Computed values

A15 Ta3Sn; r2SCAN+rVV10; computed bandgap: 0.00 eV [experiment: band gap = 0 eV (A15, a metal, no gap)]
OsW2Te4 (P1, triclinic); r2SCAN+rVV10; computed bandgap: 0.45 eV
MgCdZn2Te4 (Pm, monoclinic); r2SCAN+rVV10; computed bandgap: 1.55 eV
SrO2 (C2/c, monoclinic); HSE06; computed bandgap: 5.20 eV
CrSb2 (C2/c, monoclinic); r2SCAN; computed bandgap: 0.00 eV [experiment: CrSb2 (Pnnm): band gap = 0.1 eV (single crystal, activated resistivity)]
Ge2As2S7 (Pc, monoclinic); HSE06; computed bandgap: 2.92 eV
KOsO3 (Pm-3m); HSE06; computed bandgap: 1.73 eV
MgTiTaCuAl4 (Pmm2, orthorhombic); r2SCAN; computed bandgap: 0.00 eV
AgIn5Se8 (P-42m, tetragonal); TASK; computed bandgap: 1.31 eV [experiment: band gap = 1.1 eV (polycrystal, UV-vis absorption edge)]
Li2CaNb4O8 (P-62m, hexagonal); HSE06; computed bandgap: 2.16 eV
ZnGa2SnP4 (I-42m, tetragonal); HSE06; computed bandgap: 2.04 eV
RuInGa2 (P42nm); r2SCAN+rVV10; computed bandgap: 0.49 eV
TlNbO3 (R3m, rhombohedral); HSE06; computed bandgap: 2.13 eV
LiAlSi2C3 (Cmc2_1, orthorhombic); DD-r2SCANH; computed bandgap: 3.52 eV
Hf4InGaC2 (P-6m2, hexagonal); PBEsol; computed bandgap: 0.00 eV
Ca3Mg6SnGeSi3 (P6_3, hexagonal); HSE06; computed bandgap: 0.60 eV
Ga7AsN6 (R3, rhombohedral); DD-RSH-CAM with spin-orbit coupling; computed bandgap: 2.46 eV
AlNb2O6 (P42/mnm); HSE06; computed bandgap: 1.61 eV
InSn2Cl5 (I4/mcm); HSE06; computed bandgap: 3.49 eV
V2Be3Si (P63/mmc); r2SCAN; computed bandgap: 0.00 eV
Al5Nb3O12 (P-3c1, trigonal); HSE06; computed bandgap: 2.58 eV
BaZrTe3 (Pnma, orthorhombic); HSE06; computed bandgap: 0.31 eV
K2LiCoH6 (Fm-3m, cubic); HSE06; computed bandgap: 4.15 eV
LiWRuRh (F-43m, cubic); HSE06; computed bandgap: 0.00 eV